1. In₂SeS₂ (space group I4₁md, tetragonal): r2SCAN+rVV10 magnetic moment per atom 0.00 μB/atom
2. ThGe₃ (space group Pm3̄m, cubic): r²SCAN shear modulus 47 GPa, elastic modulus (E) 120 GPa
3. BaCa7Ta12O38 (space group R3), (11-20) surface: r²SCAN surface energy per unit area 0.98 J m-2
4. Mg8AlSn7As16 (space group I-4): r²SCAN magnetic moment per atom 0.00 μB/atom
5. CdMg₂O₃ (space group P3̄m1, trigonal): r²SCAN enthalpy of formation -2.35 eV per atom
6. InRb₂Ge₄As₇ (space group Cm, monoclinic): r²SCAN density 4.54 g/cm^3, ΔE vs. competing phases 37 meV atom⁻¹, atomisation energy per atom 3.08 eV per atom
7. Ni₂Ba₂Si (space group R3̄m, rhombohedral), (0001) face: RPBE RPBE adsorption energy of H -0.56 eV, energy of adsorption of CO (GGA-RPBE) -0.728 eV, E_ads(H) − E_ads(CO) (RPBE) 0.17 eV
8. La₂Sb (space group I4/mmm, tetragonal): r²SCAN mean atomic volume 33.0 Å³ per atom; vs measured: volume 32.32 Å³/atom (diffraction)